DFT results

## TiZrS4 (P-3m1), -1.2% biaxial strain in the (0001) plane
r2SCAN+D3(BJ) results
E_strained − E_unstrained: 3.652 meV atom⁻¹
direction-averaged in-plane stress σip (positive for tension): -2.192 GPa

## Ce₂GdO₃ (P3̄m1, no. 164)
WC results
net spin moment: 1.12 Bohr magnetons per atom

## hafnium monosilicide (HfSi) (Cmmm, no. 65)
DFT-r2SCAN results
density of states within about 0.2 eV of the Fermi energy: 0.423 states/eV per atom
⟨vF⟩: 5.419 10⁵ m/s

## Ca₃SbPO₈ (R3m, no. 160), same cell size and shape as Ca₃AsPO₈
LAK results
remark: doubtful
harmonic average of the effective mass of holes over crystal directions: 2.155 m_e

## NaCl-type lithium iodide
DFT-r2SCAN results
calculated density: 4.127 g/cm^3
average nearest-neighbor distance ⟨dNN⟩: 2.997 angstrom
a-axis lattice constant: 5.995 angstrom
mean I-site bond distance (CN = 6): 2.997 angstrom
experimental value: density = 4.06 g/cm³ (activated scintillator), a = 6.01 Å (rock salt)

## ZrSeTe, sheet, -1.5% biaxial strain in its plane
DFT-PBEsol results
density of states within about 0.2 eV of the Fermi energy: 0.312 states/eV per atom
E_strained − E_unstrained: 3.253 meV atom⁻¹
average in-plane stress (tensile positive): -0.703 N/m

## Co₆Pd (P3̄m1, no. 164)
DFT-PBEsol results
density of states within about 0.4 eV of the Fermi energy: 0.960 states/eV per atom
spin polarisation of the electronic states near the Fermi level: -52.59 %
largest local magnetic moment (spin contribution): 1.719 μB

## Fe3Ni3Cd2C2 (P4mm)
PET-OMat-S (machine-learned potential) results
cell volume per atom: 11.5 Å³ per atom

## shandite-type Rh₃Pb₂S₂, +2% biaxial strain parallel to (0001)
DFT (LDA) results
cell volume per atom: 18.8 Å³ per atom

## Al4N3P (Pm), +0.5% biaxial strain in the (001) plane
PET-MAD-S 1.6 (machine-learned potential) results
cell volume per atom: 12.6 Å³ per atom

## BaCdAsF (P4/nmm, no. 129)
DFT-PBE results
harmonic average of the effective mass of holes over crystal directions: 0.372 m_e

## GeHfO₄ (Cmmm, no. 65)
DFT-r2SCAN results
me*: 0.36 m_e

## α-cristobalite germanium oxide (P4₁2₁2, no. 92)
HSE06@PBE results
theoretical direct band gap: 5.283 eV
experimental value: GeO2 (rutile, P42/mnm): band gap = 4.68 eV (10 K, optical absorption)

## B2 ScPt (Pm3̄m, no. 221)
DFT-r2SCAN results
density of states within about 0.2 eV of the Fermi energy: 0.515 states/eV per atom
⟨vF⟩: 8.497 10⁵ m/s

## rhodium(IV) oxide (RhO₂), isolated sheet, under an in-plane biaxial strain of -1%
DFT-PBEsol results
density of states within about 0.2 eV of the Fermi energy: 0.945 states/eV per atom
E_strained − E_unstrained: 3.624 meV atom⁻¹
average in-plane stress (tensile positive): -2.031 N/m

## tungsten mononitride (WN) (P6₃mc, no. 186), -3.6% biaxial strain parallel to (0001)
DFT (LDA) results
density of states within about 0.2 eV of the Fermi energy: 0.586 states/eV per atom
⟨vF⟩: 4.461 10⁵ m/s

## Bi3SbS3Te3 (R3m), +1% uniaxial strain along [1-100]
PBE+D3(BJ) results
strain averaged over the two transverse directions: -0.340 %

## In₄Al₂P₃Sb₃ (Cm, no. 8), +3% biaxial strain parallel to (001)
PET-OMat-S (machine-learned potential) results
cell volume per atom: 30.2 Å³ per atom

## Au5Cu3Sn8 (C2/m), -1.5% biaxial strain in the (001) plane
DFT-PBE results
density of states within about 0.4 eV of the Fermi energy: 0.368 states/eV per atom
E_strained − E_unstrained: 3.309 meV atom⁻¹
direction-averaged in-plane stress σip (positive for tension): -1.549 GPa

## ordered W₀.₅Mo₀.₅O₃ (Fm3̄m, no. 225)
DFT-r2SCAN results
remark: doubtful
me*: 0.24 m_e

## HfO2 (P42/nmc)
DFT-PBEsol results
remark: doubtful
average nearest-neighbor distance ⟨dNN⟩: 2.057 angstrom

## orthorhombic platinum monogermanide
DFT-PBEsol results
density of states within about 0.2 eV of the Fermi energy: 0.262 states/eV per atom

## Y2MnFeO6 (P-6m2), at 8 GPa
DFT-PBEsol results
remark: not the ground state
cell volume per atom: 11.7 Å³ per atom

## TaSbO₅ (Pm, no. 6)
PET-OMat-S (machine-learned potential) results
cell volume per atom: 14.1 Å³ per atom